Computed values

In experiments on LiZnAs (F-43m), the band gap is 1.51 eV (300 K, optical absorption edge) and the band gap is 1.5 eV (direct). When half-Heusler lithium zinc arsenide (space group F-43m) is calculated with HSE06, the calculated direct band gap is 1.66 eV and the calculated band gap in the presence of spin-orbit coupling is 1.54 eV. When Ca2Hg3Tl3 (space group Im-3m) is calculated with r2SCAN, the V/N is 26.3 A^3/atom.